compound; symmetry; system; functional; remark; result; measured
ScAg₃Sb₂; No. 129; -; r2SCAN+rVV10; -; V/N 20.6 Å3/atom; -
BaMnTaN₃; No. 9; -; r2SCAN; -; calculated direct band gap 1.95 eV; -
Fe₇Mo₃O₁₈; No. 65; -; r2SCAN+U; -; enthalpy of formation -1.71 eV/atom; -
LiBH₄ (101) surface; No. 84; -; r2SCAN; perhaps lowered by a distortion; specific surface energy 0.09 J/m²; -
Co₆Pd₂C; No. 123; -; r2SCAN; -; calculated band-gap energy 0.00 eV; -
Cu₂NiSiO₆; No. 146; start: HSE06; G0W0 from HSE06; -; "QP energy gap Eg from HSE06-based G0W0 1.29 eV; smallest direct QP gap between same-spin bands from one-shot GW on HSE06 1.31 eV; spin splitting of the conduction band edge (HSE06+G0W0) 4.01 eV; valence band edge spin splitting (HSE06+G0W0) 0.40 eV"; -
ordered K₀.₅Li₀.₅O; No. 12; -; r2SCAN; -; K0 47 GPa; -
BeB₂O₄; No. 7; -; AFQMC on cohesion (with the RPA's size correction); -; "cohesive energy from auxiliary-field quantum Monte Carlo 6.53 eV/atom; fraction of the cohesive energy due to electron correlation 27 %"; -
SiOS; No. 24; -; r2SCAN+rVV10; -; magnetization M 0.00 μB/atom; -
LaHfSbO6; Pna21; -; r2SCAN+rVV10; -; enthalpy of formation -3.05 eV/atom; -
LiBe₄N₃; No. 4; -; AFQMC on cohesion (against r2SCAN); -; cohesive energy correction ΔE_coh from AFQMC -0.13 eV/atom; -
FeGe₂; No. 64; -; r2SCAN; -; calculated band-gap energy 0.00 eV; FeGe2 (I4/mcm): band gap 0 eV (metallic, no gap)
BaLa₃As₃S; No. 10; -; r2SCAN; -; enthalpy of formation -1.97 eV/atom; -
Ru₂P₂Se; No. 14; -; r2SCAN+rVV10; -; "highest magnetic moment on any atom 0.17 μB; magnetization 0.00 T; energy change from FM to the most stable non-FM ordering -3 meV per magnetic atom"; -
Mn3O2(SO4); R3; -; r2SCAN+U; -; K0 46 GPa; -
BaNiInO4; R-3; -; r2SCAN+U; -; magnetization M 0.00 μB/atom; -
Ni₂HfO₅; No. 1; -; r2SCAN+U; -; enthalpy of formation -1.92 eV/atom; -
Be5P6; Pnn2; -; the learned potential PET-MAD, at its own relaxed structure and not DFT's; -; "V0 (MLIP-relaxed structure) 15.06 Å3/atom; ML-potential energy of formation for structures optimised with the same potential -0.175 eV/atom; ΔE_MLIP vs. competing phases (all phases MLIP-relaxed) 196 meV/atom"; -
HfMn₂; No. 166; -; r2SCAN; -; "highest magnetic moment on any atom 2.87 μB; magnetization 0.54 T; spin polarization ratio at the Fermi energy (absolute value) 33 %; energy change from FM to the most stable non-FM ordering -107.8 meV per magnetic atom"; -
Cs₂TlMnBr₃Cl₃; No. 139; -; r2SCAN+rVV10; -; enthalpy of formation -1.62 eV/atom; -
Nb₄GaC₂; No. 63; -; r2SCAN; -; enthalpy of formation -0.59 eV/atom; -
CoNi₆Ga (101̄0) surface; No. 187; -; r2SCAN; -; specific surface energy 2.10 J/m²; -
CrV₂O₇; No. 119; -; r2SCAN; -; V/N 11.1 Å3/atom; -
Sn₅Ge₄; No. 147; -; r2SCAN; -; enthalpy of formation 0.06 eV/atom; -